L21 Fe2CoGa (Fm-3m): theory against experiment

Lattice constant a. Calculations give 5.765 Å with PBE. Measurements give 5.767 Å (L2_1).

Net moment. Calculations give 1.798 μB/atom with r²SCAN, 1.592 μB/atom with PW91, 1.493 μB/atom with WC and 1.518 μB/atom with PBE. Experiment gives 1.27 μB (saturation moment per atom, L2_1).

Volume. Calculations give 11.97 Å³/atom with PBE, 11.93 Å³/atom with PET-OMat-S (machine-learned potential) and 12.07 Å³/atom with r²SCAN. In the lab it is 11.99 Å³/atom (diffraction).